With rVV10, we obtain for a sheet of CrPO5 (space group P4/n) (1 layer) an E_f of -1.99 eV atom⁻¹.

Calculations on orthorhombic Zn3Pd4Mn (space group Pmmm) with HISS yield a net spin moment of 0.61 μ_B/atom.

With rev-vdW-DF2, we obtain for an atomically thin sheet of monoclinic HfSSe (space group C2/c) (1 monolayer) a hole effective mass (harmonic mean over directions) of 0.217 m₀.

Calculations on the (100) surface of tetragonal ZnBe3O4 (space group I-42m) (slab thickness = 4.0 Å) with r²SCAN+D3(BJ)-ATM (remark: doubtful: the cells may differ in a second way, such as a distortion that only some of them made, so their differences needn't come from the stated change) yield an electron affinity of 5.61 eV.

Calculations on the (101) surface of tetragonal SnCa4P (space group P4/mmm) (slab thickness = 16.4 Å) with HISS+SOC yield a theoretical bandgap of 0.00 eV.

With rVV10, we obtain for substitutional Ni on the Ti site (Ni_Ti) in monoclinic ordered Zr0.5Ti0.5Te2 (space group P2/m) (sublattice concentration 1/4) a near-Fermi-level density of states (DOS, window half-width ≈ 0.4 eV) of 0.545 states/eV per atom.

With WC, we obtain for the (010) surface of orthorhombic AlGaAsSb (space group Pmm2) (slab thickness = 6.3 Å) (remark: doubtful: it includes the strain energy of another functional's geometry) an E_surf of 0.71 J m-2.

Calculations on monoclinic CuSr2AsO (space group P2_1/m) with AM05 yield a theoretical bandgap of 0.58 eV.

In the lab, undoped TiS3 (P21/m) shows a band gap of 1.0 eV. With LDA, we obtain for Rh substituting for Ti in TiS3 (space group P21/m) (1 in 8) a theoretical maximum bandgap in the neighbourhood of the Fermi energy of 0.306 eV and a theoretical E_LUMO − E_HOMO of 0.000 eV.

With r²SCAN, we obtain for the (010) surface of BeCdSe2 (space group Pna21) (11.9 Å film) an E_surf of 0.37 J m-2.

Calculations on substitutional H on the O site (H_O) (site 1 of 5) in triclinic CaGe2O5 (sublattice concentration 1/20) with WC (remark: doubtful: the moment doesn't fit the electron count, so bands are partly filled on this k-mesh) yield a total magnetic moment per cell of 0.874 Bohr magnetons and a largest single-site spin moment (m_max) of 0.237 Bohr magnetons.

Calculations on a neutral Hg-site vacancy (V_Hg) (site 1 of 3) in orthorhombic ZnHg3CdSe5 (space group Imm2) (30-atom supercell, referenced to the pure elements) with r²SCAN+SOC (remark: doubtful: it includes the strain energy of another functional's geometry) yield an E_form of 2.41 eV.